First-principles data

HSE06 predicts that VPd2Pt (P4/mmm) (remark: without LO-TO splitting) has a highest optical phonon frequency at Γ of 215 cm⁻¹.
HSE06 predicts that shandite-type In2Ni3Se2 (remark: without LO-TO splitting) has a highest optical phonon frequency at Γ of 344 cm⁻¹.
PBEsol gives trigonal Cs6OSe2 (#164) (remark: without LO-TO splitting) a highest optical phonon frequency at Γ of 235 cm⁻¹.
PBEsol gives orthorhombic InTa3 (#65) (remark: without LO-TO splitting) a highest optical phonon frequency at Γ of 177 cm⁻¹.
SOGGA gives orthorhombic ordered Ga0.75Al0.25Sb (#38) (remark: without LO-TO splitting) a highest optical phonon frequency at Γ of 325 cm⁻¹.
PET-OMat-S (machine-learned potential) predicts that Zn2GeSiP4 (I-42m) (remark: without LO-TO splitting) has a highest optical phonon frequency at Γ of 462 cm⁻¹.
PBEsol predicts that tetragonal CdBa3N2O (#123) (remark: without LO-TO splitting) has a highest optical phonon frequency at Γ of 559 cm⁻¹.
HSE06 gives 3R-CuLaO2 (ε_biax = -2.4% in the (0001) plane) (remark: without LO-TO splitting) a highest optical phonon frequency at Γ of 648 cm⁻¹. Experiment gives unstrained CuLaO2 (3-layer polytype, R-3m) a highest zone-centre phonon of 652 cm⁻¹ (powder, Raman).
SevenNet-0 (machine-learned potential) predicts that monoclinic W2VTa (#10) (remark: without LO-TO splitting) has a highest optical phonon frequency at Γ of 202 cm⁻¹.
PET-OMAD-S (machine-learned potential) predicts that HfIr2In (I4/mmm) (remark: without LO-TO splitting) has a highest optical phonon frequency at Γ of 185 cm⁻¹.
PET-MAD-S 1.6 (machine-learned potential) gives hexagonal Ti6SiSn2 (#189) (remark: without LO-TO splitting) a highest optical phonon frequency at Γ of 452 cm⁻¹.
MACE-MPA-0 (machine-learned potential) predicts that Sr2Pt3Ge (R-3m) (remark: without LO-TO splitting) has a highest optical phonon frequency at Γ of 168 cm⁻¹.